chalcopyrite silver aluminium diselenide by PBE0 => heat of formation -0.8 eV/atom
D024 HfPd3 in P63/mmc by PET-OMATPES (a learned potential that was trained on r2SCAN), at its own relaxed structure and not DFT's => heat of formation -0.9 eV/atom [observed: formation enthalpy = -354 kJ/mol (powder, direct synthesis calorimetry)]
RhPb in P6/mmm by vdW-DF3-opt2 => heat of formation 0.0 eV/atom [observed: formation enthalpy = -33 kJ/mol (high-temperature direct synthesis calorimetry)]
rocksalt lanthanum monophosphide by vdW-DF3-opt2 => heat of formation -1.6 eV/atom [observed: formation enthalpy = -72.2 kcal/mol (NaCl type)]
alpha-beryllium dihydride by PET-OMATPES (a learned potential that was trained on r2SCAN), at its own relaxed structure and not DFT's => heat of formation -0.1 eV/atom [observed: BeH2 (phase not stated): formation enthalpy = -4.6 kcal/mol, or -0.0665 eV/atom (298.15 K)]
YAlO3 in Pnma by DFT-LDA => heat of formation -3.7 eV/atom [observed: formation enthalpy = -1813.4 kJ/mol (perovskite, 298 K)]
spinel FeV2O4 by rVV10 => heat of formation -2.1 eV/atom
C14 ZrAl2 in P63/mmc by vdW-DF2 => heat of formation -0.5 eV/atom [observed: formation enthalpy = -147 kJ/mol, or -0.5079 eV/atom (298.15 K, value recommended from a review of earlier thermodynamic measurements)]
ZnWO4 in P2/c by revPBE => heat of formation -1.8 eV/atom [observed: formation enthalpy = -293 kcal/mol (298 K)]
cubic cobaltous oxide in Fm-3m, no. 225 by GGA-PBEsol => heat of formation -0.7 eV/atom [observed: formation enthalpy = -56.9 kcal/mol (298 K)]
CdIn2S4 in Fd-3m by revTPSS => heat of formation -0.6 eV/atom
ThOS in P4/nmm by LAK => heat of formation -3.4 eV/atom
half-Heusler HfNiSn in F-43m by PET-OMat (a learned potential that was trained on PBE), at its own relaxed structure and not DFT's => heat of formation -0.6 eV/atom
B20 cobalt monosilicide by OFR2 => heat of formation -0.6 eV/atom [observed: formation enthalpy = -100 kJ/mol, or -0.52 eV/atom (298 K)]
rhombohedral Na3Sn2ClF6 in R-3c, no. 167 by rev-vdW-DF2 => heat of formation -2.5 eV/atom
monoclinic Li2In2SiSe6 in Cc, no. 9 by PBE+D3 => heat of formation -0.7 eV/atom
monoclinic hexavanadium tridecaoxide in C2/m, no. 12 by r2SCAN+U => heat of formation -2.4 eV/atom [observed: formation enthalpy = -1062 kcal/mol (298 K)]
NaCl-type ytterbium(II) sulfide by HSEsol => heat of formation -2.4 eV/atom [observed: formation enthalpy = -97.9 kcal/mol (298 K)]
pyrite-type rhodium diselenide in Pa-3, no. 205 by B3LYP => heat of formation -0.4 eV/atom
CdO in Fm-3m by BEEF-vdW, with its ensemble's spread => heat of formation -1.1 eV/atom [observed: formation enthalpy = -258.35 kJ/mol (single crystal, 298 K)]
cubic YRh2 in Fd-3m, no. 227 by HSE => heat of formation -0.8 eV/atom [observed: formation enthalpy = -196 kJ/mol (by direct-synthesis calorimetry)]
zincblende mercury(II) selenide by HSE => heat of formation -0.3 eV/atom [observed: formation enthalpy = -58.6 kJ/mol (sphalerite)]
HoIr2 in Fd-3m by MS2 => heat of formation -0.8 eV/atom
half-Heusler GdPdBi by r²SCAN => heat of formation -1.0 eV/atom
chalcopyrite TlCuSe2 by SCAN => heat of formation -0.2 eV/atom [observed: formation enthalpy = -97.91 kJ/mol (298 K, EMF with Cu4RbCl3I2 solid electrolyte)]
CuH in P63mc by r²SCAN => heat of formation 0.1 eV/atom [observed: formation enthalpy = 5.1 kcal/mol, or 0.111 eV/atom (298 K)]
hexagonal Mn5Si3, geometry optimized with r2SCAN by RPA (remark: from α-Mn) => heat of formation -0.3 eV/atom [observed: formation enthalpy = -48 kcal/mol (D88, 298 K)]
defect stannite HgIn2Te4 by r2SCAN0 => heat of formation -0.5 eV/atom
Fe3Al in Fm-3m by r2SCAN+D4 => heat of formation -0.1 eV/atom [observed: formation enthalpy = -78 kJ/mol (assessed experimental data)]
α-moly disilicide by PBE0 => heat of formation -0.6 eV/atom [observed: formation enthalpy = -131.8 kJ/mol (tetragonal, 298 K)]
monoclinic KSb5S8 in Pc, no. 7 by GGA-PBEsol => heat of formation -0.4 eV/atom
orthorhombic erbium monosilicide in Cmcm, no. 63 by optB86b-vdW => heat of formation -0.9 eV/atom